beta-MnO2 (P42/mnm), (001) surface, 5.7 Å film
functional: DFT-PBEsol
remark: not the ground state
net magnetization: 1.0 Bohr magnetons per atom

LiBaF3 (Pm-3m), neutral Ba vacancy, 40-atom cell, from the pure elements
functional: DFT-r2SCAN
E_f: 14.2 eV

ordered ZnS0.5Se0.5 (P6_3mc), (10-10) face, 3.4 Å thick
functional: DFT-PBE
surface formation energy: 0.2 J/m^2

In4AsSbP2 (Amm2)
functional: DFT-PBE
longitudinal wave velocity of the polycrystalline aggregate: 4.039 km/s
isotropic aggregate VS: 2.218 km/s
Debye temperature from elastic wave velocities: 237.8 K

Ba2LaNbO6 (C2/m), (010) surface, 9.1 Å film
functional: DFT-PBEsol
surface formation energy: 1.1 J/m^2

ZrNbN2 (P-6m2), O substitutional on N (O_N), on 1 of 18 sublattice sites
functional: DFT-r2SCAN
density of states N(E) averaged over approximately EF ± 0.4 eV: 0.370 states/eV per atom

Ni3Si (R-3m), at a (111) biaxial strain of +1.2%
functional: DFT-r2SCAN
remark: doubtful
density of states N(E) averaged over approximately EF ± 0.4 eV: 0.479 states/eV per atom

Ni2InSn (Fm-3m), (110) surface, 4.5 Å film
functional: PET-OMAD-S (machine-learned potential)
surface formation energy: 0.8 J/m^2

LiBeAs (P4/nmm), (100) face, 9.4 Å thick
functional: AM05
conduction band minimum below the vacuum level: 3.1 eV

InGaAl10N6P6 (P1)
functional: DFT-PBEsol
formation energy referenced to the Cm phases of GaAl5N3P3 and InAl5N3P3: 2.815 meV atom⁻¹

rock-salt ZrN (Fm-3m), (110) surface, 6.4 Å film
functional: AM05
work function: 2.3 eV
expt.: ZrN (Fm-3m): work function 3.9 eV

alpha-ZnCl2, (110) face, 5.8 Å thick
functional: DFT-PBEsol
IP: 7.3 eV

FeCoNi (I4mm)
functional: DFT-PBE
net magnetization: 1.6 Bohr magnetons per atom
expt.: Fe0.333Co0.333Ni0.333 (alloy, Fm-3m): saturation moment per atom 1.702 μB (5 K, SQUID magnetometry)

PtTe (R-3m), neutral Te vacancy, 28-atom cell, Pt-rich
functional: MACE-MPA-0 (machine-learned potential)
remark: doubtful: it includes the strain energy of another functional's geometry
E_f: 1.3 eV

BiSb (R3m), (11-20) face, 6.7 Å thick
functional: DFT-PBE
conduction band minimum below the vacuum level: 4.3 eV

ordered Al0.25Ga0.75Sb (P-43m)
functional: LAK
calculated bandgap: 0.5 eV